YAsO4 (I41/amd): theory against experiment

Lattice constant c: lab: 6.28 Å (H0_3 type); 6.23 Å (ZrSiO4 type); 6.282 Å (tetragonal) | calculated: GGA-PBEsol 9.842 Å
Volume: lab: 12.40 Å³/atom (diffraction) | calculated: r²SCAN 10.99 Å³/atom; SevenNet-0 (machine-learned potential) 11.24 Å³/atom; GGA-PBEsol 10.95 Å³/atom; HSE 10.71 Å³/atom
Highest zone-center phonon (calculated without LO-TO splitting): lab: 888 cm⁻¹ (powder, Raman); 896 cm⁻¹ (Raman) | calculated: SevenNet-0 (machine-learned potential) 630.5 cm⁻¹; r²SCAN 679.2 cm⁻¹; GGA-PBEsol 642.4 cm⁻¹
Lattice constant a: lab: 6.89 Å (diffraction) | calculated: GGA-PBEsol 5.167 Å
Density: lab: 4.866 g/cm³ (chernovite, single crystal, calculated from X-ray cell); 4.85 g/cm³ (chernovite (zircon type)); 4.87 g/cm³ (chernovite) | calculated: GGA-PBEsol 5.759 g/cm³